| formula | space group | system | method | volume [Å³ per atom] | measured |
|---|---|---|---|---|---|
| chalcopyrite AlCuTe₂ | - | - | DFT (PBEsol) | 27 | - |
| Bi₂O₂Se | No. 139 | +0.75% biaxial strain in the (001) plane | PBE+D4 | 19 | unstrained Bi2O2Se (I4/mmm): volume = 18.49 Å³/atom (diffraction) |